triclinic Ba2LaO6Ru in P-1 / SevenNet-l3i5+D3(BJ) (machine-learned potential) (remark: not the ground state) / volume per atom 15.8 A^3/atom; vs experiment: volume 15.59 Å³/atom (diffraction)
InGa6As5Sb2 in Imm2 / PBEsol / volume per atom 25.0 A^3/atom
orthorhombic MgO4S in Cmcm / PET-OMAD-S (machine-learned potential) / volume per atom 11.1 A^3/atom; vs experiment: volume 11.03 Å³/atom (300 K, diffraction)
orthorhombic BaO3Zn2 in Immm / PBEsol / volume per atom 13.1 A^3/atom